{"compound": "Sn2SSe3", "system": "sheet", "method": "HSE06@PBE", "theoretical band gap [eV]": 1.45}
{"compound": "cubic BaSrHfTiO6", "space_group": "F-43m", "method": "GGA-PBEsol", "volume [Å³/atom]": 13.1}
{"compound": "monoclinic Hf2TiGeSi4", "space_group": "Pm", "system": "+1.2% [010] uniaxial strain", "method": "PET-OMat-S (machine-learned potential)", "energy relative to the unstrained cell [meV/atom]": 0.853, "uniaxial stress, positive in tension [GPa]": 1.359}
{"compound": "monoclinic CoRu3Si4", "space_group": "Pm", "system": "at the lattice parameters of CoNi3Si4", "method": "r²SCAN", "density of states within about 0.2 eV of the Fermi level [states/eV per atom]": 0.569}
{"compound": "monoclinic MoSeS (molybdenum sulfoselenide)", "space_group": "C2/m", "system": "+2% equibiaxial strain in (100), other strain components zero", "measured": "MoSeS (Janus 1H monolayer, P3m1): optical gap = 1.75 eV (monolayer, 77 K, photoluminescence)", "method": "LDA", "theoretical band gap [eV]": 0.71}
{"compound": "trigonal ZrTa5C6", "space_group": "P-3m1", "method": "revTPSS", "volume [Å³/atom]": 11.3}
{"compound": "monoclinic SnGeF8", "space_group": "C2/m", "method": "PET-MAD-S 1.6+D3(BJ) (machine-learned potential)", "shear modulus (Hill average) [GPa]": 45.64, "Young's modulus (Hill average) [GPa]": 106.7, "Poisson's ratio (Hill average)": 0.169}
{"compound": "HfSn3Se8", "space_group": "I-42m", "method": "SCAN", "density of states within about 0.4 eV of the Fermi level [states/eV per atom]": 0.191}
{"compound": "AuIn4", "space_group": "Ccce", "system": "+1.5% shear strain between [001] and [010]", "method": "r²SCAN", "density of states within about 0.2 eV of the Fermi level [states/eV per atom]": 0.375, "energy relative to the unstrained cell [meV/atom]": 0.007, "shear stress [GPa]": 0.083}
{"compound": "rhombohedral SrSc2B2O7", "space_group": "R32", "method": "MACE-MPA-0+D3(BJ) (machine-learned potential)", "bulk modulus [GPa]": 73}
{"compound": "cubic SrSnNbTiO6", "space_group": "F-43m", "system": "+1.5% equibiaxial strain in (001), other strain components zero", "method": "GGA-PBE", "theoretical band gap [eV]": 0.00}
{"compound": "MgO (magnesium monoxide)", "measured": "band gap = 7.7 eV (approximate)", "method": "GLLB-SC", "theoretical band gap [eV]": 8.28}